rhombohedral NiCu3Al (space group R3m, #160) / PBE / N(E) within ~0.2 eV of EF: 0.535 states/eV per atom / spin polarization around the Fermi energy: -18.71 % / max. atomic spin moment ms: 0.259 μ_B / ħω_p (directional average): 5.751 eV / ωp (basal plane): 5.944 eV / ħω_p,c: 5.343 eV
cubic Na3Hg (space group Fm-3m, #225), at 1.5 gigapascals / LDA / N(E) within ~0.2 eV of EF: 0.394 states/eV per atom / average electron speed at the Fermi level: 8.357 10⁵ m/s
orthorhombic ZrWS2 (space group Pmm2, #25), uniaxial [010] strain of -3% / rev-vdW-DF2 / N(E) within ~0.2 eV of EF: 0.501 states/eV per atom / average electron speed at the Fermi level: 4.835 10⁵ m/s / uniaxial normal stress (compression negative): -7.602 GPa
trigonal Mn2CuSSe2 (space group P3m1, #156) / PBE / N(E) within ~0.2 eV of EF: 0.372 states/eV per atom / spin polarization around the Fermi energy: 19.58 % / max. atomic spin moment ms: 4.510 μ_B
tetragonal ZrMoC2 (space group P4/mmm, #123), uniaxial [001] strain of +2.25% / PBEsol / N(E) within ~0.2 eV of EF: 0.430 states/eV per atom / average electron speed at the Fermi level: 6.177 10⁵ m/s / total energy per atom referenced to zero strain: 9.789 meV atom⁻¹ / uniaxial normal stress (compression negative): 11.81 GPa
tetragonal Ba2TiTaO6 (space group P4/mmm, #123), strained +1.12% in shear between [100] and [001] / PBE / N(E) within ~0.2 eV of EF: 0.237 states/eV per atom / total energy per atom referenced to zero strain: 0.518 meV atom⁻¹ / shear stress τ: 1.080 GPa
tetragonal WNiGe (space group P4/nmm, #129) / PBE / N(E) within ~0.2 eV of EF: 0.376 states/eV per atom
orthorhombic Ag5CdSn2 (space group Pmm2, #25), uniaxial [100] strain of +2% / PBE / N(E) within ~0.2 eV of EF: 0.263 states/eV per atom
B2 ScCu / revPBE / N(E) within ~0.2 eV of EF: 0.723 states/eV per atom
cubic Sb (space group Im-3m, #229) / PBEsol / N(E) within ~0.2 eV of EF: 0.596 states/eV per atom / average electron speed at the Fermi level: 14.59 10⁵ m/s / GH: 27.19 GPa / aggregate Young's modulus Y (VRH): 72.32 GPa / ν_VRH: 0.330 / polycrystalline longitudinal elastic wave velocity vl: 3.702 km s⁻¹ [observed: Sb (R-3m): shear modulus 19.8 GPa, Young's modulus 77.9 GPa (as-cast); Sb (rhombohedral, R-3m): Poisson's ratio 0.33 (polycrystal, derived from measured elastic moduli); Sb (α-As type, R-3m): longitudinal speed of sound 3140 m/s]
trigonal SrAl2Si2 (space group P-3m1, #164) / r2SCAN / N(E) within ~0.2 eV of EF: 0.087 states/eV per atom / melting point: 1284 K [observed: melting point 1293 K (thermal analysis)]
hexagonal InPbSi (space group P6_3/mmc, #194), at 1 gigapascals / PBE / N(E) within ~0.2 eV of EF: 0.451 states/eV per atom
rhombohedral Pd3Cu3Sb2 (space group R-3m, #166), at 4 gigapascals / r2SCAN / N(E) within ~0.2 eV of EF: 0.375 states/eV per atom
FeSb2 (space group Pnnm), started as Pnnm / rVV10 (remark: doubtful) / N(E) within ~0.2 eV of EF: 0.536 states/eV per atom
MnP-type PdGe (space group Pnma), -1% uniaxial strain along [100] / PBE / N(E) within ~0.2 eV of EF: 0.278 states/eV per atom / total energy per atom referenced to zero strain: 0.217 meV atom⁻¹ / uniaxial normal stress (compression negative): -0.657 GPa
cubic SnV3Ge4 (space group P-43m, #215), cell parameters taken from SnSi3Ge4 / r2SCAN / N(E) within ~0.2 eV of EF: 0.761 states/eV per atom / spin polarization around the Fermi energy: 98.51 % / max. atomic spin moment ms: 1.167 μ_B
monoclinic NiCu2Al (space group P2/m, #10), +1% equibiaxial strain in (001), other strain components zero / LDA / N(E) within ~0.2 eV of EF: 0.455 states/eV per atom / average electron speed at the Fermi level: 5.317 10⁵ m/s
beta1-NiZn, uniaxial [110] strain of +0.5% / optB88-vdW / N(E) within ~0.2 eV of EF: 0.306 states/eV per atom / total energy per atom referenced to zero strain: 0.120 meV atom⁻¹ / uniaxial normal stress (compression negative): 0.539 GPa
cubic BaSrMn2O6 (space group Fm-3m, #225) / optB86b-vdW (remark: not the ground state; doubtful) / N(E) within ~0.2 eV of EF: 0.330 states/eV per atom / spin polarization around the Fermi energy: 96.23 %
monoclinic ZrWMo2N4 (space group P2/m, #10), at 3 gigapascals / PBEsol / N(E) within ~0.2 eV of EF: 0.436 states/eV per atom
cubic Sc4C3N (space group Pm-3m, #221) / LDA / N(E) within ~0.2 eV of EF: 0.570 states/eV per atom
trigonal TiIr2Al3 (space group P-3m1, #164) / PBE / N(E) within ~0.2 eV of EF: 0.626 states/eV per atom
LiTlSnSb2 (space group P-4m2) / WC / N(E) within ~0.2 eV of EF: 0.300 states/eV per atom
tetragonal RuWO5 (space group I4mm, #107), at 6 gigapascals / rSCAN / N(E) within ~0.2 eV of EF: 0.367 states/eV per atom / spin polarization around the Fermi energy: -42.34 % / max. atomic spin moment ms: 0.880 μ_B